Computed values

triclinic Li₆TaSb₁₇O₄₈ [P1]
functional: HSE06
volume: 11.3 Å^3/atom

L12 YIn₃
functional: r2SCAN
D_calc: 7.33 g/cc
formation energy ΔE_cp relative to the most competing phases: -96 meV per atom
E_coh: 3.36 eV per atom
D(E_F): 0.49 per eV per atom

orthorhombic BaInI₃ [Pnma]
functional: r2SCAN
volume: 45.0 Å^3/atom

orthorhombic Sr₄Zn₂Ge [Pnma], (0 1 0) facet
functional: PET-MAD, on structures that it relaxed and DFT didn't
remark: on (010), N next to Sr, H to Sr and Zn
energy barrier for NH₃(ads) dissociation from a machine learning force field (MLFF), with structures optimised by the same model: 0.75 eV
energy of the NH₃ dissociation transition state, optimised and evaluated with a machine-learned interatomic potential: -0.08 eV
E_ads(dissociated NH₃, adjacent fragments, MLIP//MLIP): -1.87 eV

CaMg2Mn2(CN2)5 [P-1]
functional: r2SCAN+rVV10
DOS effective mass of electrons m_de: 2.24 m_0
DOS effective mass m_d* for holes: 7.40 m_0
minimum CB to CB+1 separation ΔE_min around the CBM: 0.00 eV
m*_e along the lightest axis: 1.10 m_0
m*_e along the heaviest axis: 8.35 m_0
energy separation between the CBM and the opposite-spin conduction band edge: 0.00 eV

cubic magnesium bichromate [Pa3̄]
functional: r2SCAN
computed band gap: 2.64 eV

tetragonal Sr₆In₂NF [I4/mmm], (1 0 1) facet
functional: r2SCAN
surface energy per unit area: 0.58 J m⁻²

orthorhombic ordered Zr₃Si₂Se₀.₂₅S₀.₇₅ [Pmm2]
functional: r2SCAN
B_0: 133 GPa

Fe3Al2O2N [I-4m2]
functional: r2SCAN
remark: the magnetic order is undecided
magnetization M: 1.11 μ_B/atom

triclinic Mn₂Co₁₁Pt₇ [P1̄]
functional: r2SCAN
volume: 12.9 Å^3/atom

hexagonal Sc₂TaGaC₂ [P6₃/mmc]
functional: r2SCAN
enthalpy of formation: -0.74 eV per atom

monoclinic LuV₁₈Te₂₃Se₁₀S₃ [Pm]
functional: r2SCAN
volume: 24.8 Å^3/atom

La3Ga5SnO14 [P321], Zn on Ga's site
functional: the study of a defect (r2SCAN, against HSE06's band edges, with one trapped carrier's self-interaction removed)
mid-gap defect formation energy in the most favourable chemical-potential limit: 0.87 eV

orthorhombic ordered Cs₀.₇₅Li₀.₂₅Si [Pnma]
functional: r2SCAN
magnetization M: 0.00 μ_B/atom

AlReO5 [P-43m]
functional: PBEsol
magnetization M: 0.00 μ_B/atom

rhombohedral erbium(II) chloride [R3m]
functional: r2SCAN+D4
B_0: 25 GPa

K2BiInS4 [P2/c]
functional: r2SCAN+rVV10
shear elastic modulus: 27 GPa
Young's modulus of elasticity: 68 GPa

monoclinic BiRuSe [P2₁/c], (1 1 1̄) facet
functional: r2SCAN
surface energy per unit area: 1.02 J m⁻²

Be9(SeO5)(SeO4)8 [P1], (011) surface
functional: r2SCAN
surface energy per unit area: 0.47 J m⁻²

cubic Hf₂Zr₆C₇ [Fm3̄m]
functional: r2SCAN
volume: 13.8 Å^3/atom

orthorhombic dimolybdenum trioxide [Pbcn]
functional: r2SCAN+U
magnetization M: 0.00 μ_B/atom

hexagonal Fe₆Co₆Si₅Te₃ [P6̄]
functional: r2SCAN
shear elastic modulus: 43 GPa
Young's modulus of elasticity: 112 GPa

RhSn12Ge2AsO32 [Fmmm]
functional: HSE06
magnetization M: 0.00 μ_B/atom

tetragonal KSr₂Nb₃Ru₈Sn₅ [P4/mmm]
functional: r2SCAN
shear elastic modulus: 28 GPa
Young's modulus of elasticity: 71 GPa

monoclinic NaNpO₄ [C2/m]
functional: r2SCAN
D_calc: 6.23 g/cc
E_coh: 5.34 eV per atom

Ca2CdAs2 [Cmc21]
functional: r2SCAN
volume: 25.5 Å^3/atom
expt.: volume 25.44 Å³/atom (296 K, diffraction)

CsTa28Nb16Bi8 [Amm2]
functional: r2SCAN
enthalpy of formation: -0.03 eV per atom

rhombohedral ordered Hg₀.₅Cd₀.₅Se₀.₅S₀.₅ [R3m], (011̄5) facet
functional: r2SCAN+rVV10
remark: may be polar
surface energy per unit area: 0.54 J m⁻²

rhombohedral ReSb₅O₁₂(SO₄)₄ [R3]
functional: r2SCAN+rVV10
enthalpy of formation: -1.39 eV per atom

α-PbO2-type germanium(IV) oxide [Pbcn]
functional: r2SCAN+rVV10
enthalpy of formation: -1.87 eV per atom
expt.: GeO2 (quartz type, P3121): formation enthalpy -131.7 kcal/mol

KIn6As5Te2 [P-4m2]
functional: r2SCAN
D_calc: 5.23 g/cc
formation energy ΔE_cp relative to the most competing phases: 16 meV per atom
E_coh: 2.95 eV per atom

rhombohedral Ag₂Cd₃Br₈ [R3̄m], neutral vacancy on the Br sublattice (V_Br)
functional: r2SCAN+rVV10
net magnetic moment of the vacancy supercell relative to the pristine supercell: 1 μ_B